Calculated properties

- L21 NbCo$_2$Al, biaxially strained by +0.8% in the (001) plane: GGA-PBEsol average volume per atom 13 Å3/atom
- SrLiSF (P4/nmm, No. 129): r²SCAN+SOC average volume per atom 17 Å3/atom
- NbV$_3$Ni$_8$ (Immm, No. 71), biaxially strained by -0.5% in the (001) plane: r²SCAN average volume per atom 12 Å3/atom
- α-tungstic oxide (P4/ncc, No. 130), biaxially strained by +1% in the (001) plane: r²SCAN average volume per atom 14 Å3/atom; vs expt.: unstrained WO3 (P4/ncc): volume 13.74 Å³/atom (diffraction)
- Hg$_4$SSe$_2$Te (Pmm2, No. 25): PET-OMAD-S (machine-learned potential) average volume per atom 29 Å3/atom
- tetraindium tritelluride (In$_4$Te$_3$) (R$\bar{3}$m, No. 166): HSEsol average volume per atom 29 Å3/atom; vs expt.: In4Te3 (Pnnm): volume 31.62 Å³/atom (diffraction)
- Ti$_6$ZnSi (Pm$\bar{3}$, No. 200): GGA-PBEsol average volume per atom 15 Å3/atom
- Na$_3$YO$_3$ (Pm$\bar{3}$m, No. 221): LDA average volume per atom 14 Å3/atom
- MgZn$_4$SeS$_2$Te$_2$ (Cm, No. 8): SevenNet-0 (machine-learned potential) average volume per atom 25 Å3/atom
- Mg$_2$STe (I$\bar{4}$2d, No. 122): r²SCAN average volume per atom 28 Å3/atom
- Be$_5$Sc (P6/mmm, No. 191): GGA-PBEsol average volume per atom 10 Å3/atom
- Cs$_5$AuS$_2$Se (P4/mmm, No. 123): r²SCAN+D4 average volume per atom 52 Å3/atom
- NiAl2 (Fm-3m): HSE average volume per atom 15 Å3/atom
- Ba3Bi2 (P-3m1): HISS average volume per atom 47 Å3/atom
- BaMgAu$_2$Al$_2$ (P$\bar{3}$m1, No. 164): MACE-MPA-0 (machine-learned potential) average volume per atom 23 Å3/atom
- C-type lutetium pyrosilicate: PET-OMat-S (machine-learned potential) average volume per atom 13 Å3/atom; vs expt.: volume 12.51 Å³/atom (293 K, diffraction)